DD-RSH-CAM predicts that C4Cl3CoO4Pb (R3, No. 146) has a theoretical energy gap of 5.8 eV.

MS0 gives Tl2PdF3Br (Amm2, No. 38) (+6.75% shear, axes [001] and [100]) an electron effective mass of 0.89 m₀.

MS0 predicts that TaO2 (P21/c, No. 14) has a ΔEf of -2.7 eV per atom.

HSE06 gives CrTa2CN2 (I4/mmm, No. 139) a net magnetic moment μ of 0.5 Bohr magnetons per atom.

r2SCAN+D3(BJ) predicts that C5H7N11O6 (P-1, No. 2) (1 GPa) (remark: doubtful) has an electron effective mass of 4.82 m₀.

BEEF-vdW gives Sr2SnO4 (P42/ncm, No. 138) a strong-absorption onset (α = 10 μm⁻¹) of 3.734 eV, a reflectance (589 nm) of 12.18 %, an index of refraction at 589 nm of 2.072, an optical constant k at λ = 589 nm of 0.000, an index of refraction at 193 nm of 2.225 and an optical constant k at λ = 193 nm of 0.875.

r2SCAN gives Pd2Co8Ni (C2/m, No. 12) a DOS near EF (about ±0.4 eV) of 0.815 states/eV per atom, a DOS spin polarization near EF of -68.22 % and a largest single-site spin moment (m_max) of 2.061 μB.

r2SCAN gives Y4Ag3Zn (P4/mmm) (+2% biaxial strain in the (001) plane) a cell volume per atom of 24 Å³ per atom.

r2SCAN+D3(BJ) gives C2H6N10O2 (P-1) (remark: doubtful) an electron effective mass of 4.51 m₀.

LAK predicts that NiAuPd3Ga (P-6m2, No. 187) has a theoretical energy gap of 0.0 eV.

LDA gives Fe2CoPdNi4 (P4/mmm, No. 123) a net magnetic moment μ of 1.2 Bohr magnetons per atom.

vdW-DF-cx predicts that CoNiCl6 (P-31m, No. 162) has a cell volume per atom of 20 Å³ per atom.

HSE06 gives Cs2TaOBr5 (I4mm, No. 107) (6 GPa) a lattice constant a of 6.958 Å, a unit-cell parameter c of 10.16 Å, a ρ of 5.820 g/cm³, an average nearest-neighbour interatomic distance of 2.587 Å, a minimum distance from Ta to its nearest neighbors of 1.740 Å and a d_max from Ta to its first coordination shell of 1.740 Å.

PBEsol predicts that In3PAsSb (Pm) (-3.6% uniaxial strain along [100]) has a strain energy Es of 7.802 meV/atom and a uniaxial stress σ (positive in tension) of -2.281 GPa.

LDA predicts that CuZrP2 (P4/nmm) has a compression modulus of 159 GPa.

PBEsol gives SrAg2GeS4 (Pmn21, No. 31) a cell volume per atom of 23 Å³ per atom.

PBEsol gives RhNi4 (I4/mmm, No. 139) (remark: doubtful) an E_MAE (easy axis > 0) of 0.012 meV/atom and a magnetocrystalline anisotropy energy density (positive for an easy axis) of 0.174 MJ/m³.

PBEsol predicts that Lu5FeAg4 (P4/mmm, No. 123) (in the Sc5FeAg4 lattice) has a theoretical energy gap of 0.0 eV.

rev-vdW-DF2 gives MgHg2S2Se (C2, No. 5) a ΔEf of -0.6 eV per atom.

mTASK gives In6TaVO8 (Pmm2, No. 25) ((001) biaxial strain, ε = +1.6%) a theoretical energy gap of 2.4 eV.

PBEsol+DMFT gives Mo2W7 (P-3m1) a maximum long-time d-shell magnetic moment in the paramagnetic phase of 0.075 μB, a maximum instantaneous local moment of a d shell of 1.715 μB and a mass enhancement factor of 1.020.

HSE06 predicts that Ga2TeSe (Ima2, No. 46) ((001) biaxial strain, ε = +1.5%) has a cell volume per atom of 26 Å³ per atom.

PET-OMAD-S (machine-learned potential) gives Ca2AgAuAs2 (Pmmn) a cell volume per atom of 22 Å³ per atom.

AK13 predicts that CsY2H7 (Cmmm, No. 65) has a harmonic average of the effective mass of holes over crystal directions of 2.230 m₀.

PBEsol gives Ta4VCr5 (P4/mmm, No. 123) a cell volume per atom of 14 Å³ per atom.

PBEsol gives CoPtCu5 (Cm, No. 8) ((001) biaxial strain, ε = -1%) a lattice constant a of 10.84 Å, a lattice constant b of 2.585 Å, a unit-cell parameter c of 6.263 Å, a ρ of 11.56 g/cm³, an average nearest-neighbour interatomic distance of 2.494 Å and a minimum distance from Pt to its nearest neighbors of 2.569 Å.

In experiments on unstrained U2TlSe6 (Immm), the volume is 26.97 Å³/atom (100 K, diffraction). PBEsol gives U2TlSe6 (Immm, No. 71) ((001) biaxial strain, ε = +1.2%) a cell volume per atom of 26 Å³ per atom.

PBEsol gives B2PAs (R3m, No. 160) ((10-10) biaxial strain, ε = -2.4%) a harmonic average of the effective mass of holes over crystal directions of 0.251 m₀, a strain energy Es of 18.82 meV/atom and an average in-plane stress (σxx + σyy)/2 (tensile > 0) of -10.30 GPa.

In the lab, Hf3N4 (I-43d) shows a band gap of 2.05 eV (soft X-ray absorption and emission spectroscopy). HSE06 gives Hf3N4 (Pnma, No. 62) a theoretical Eg^dir of 1.935 eV.

HSE12s gives Sc4PtNi2Al (R-3m, No. 166) ((0001) biaxial strain, ε = -0.5%) a DOS near EF (about ±0.2 eV) of 0.498 states/eV per atom, a strain energy Es of 0.535 meV/atom and an average in-plane stress (σxx + σyy)/2 (tensile > 0) of -0.956 GPa.

optB88-vdW predicts that CBr4N2S3 (Pna21, No. 33) (remark: without LO-TO splitting) has an ω_max(Γ) of 1292 1/cm.

PBEsol predicts that K3BiAs6Se12 (P-3, No. 147) (under uniaxial strain of +2% in the [1-100] direction, other dimensions fixed) has an electron effective mass of 0.29 m₀.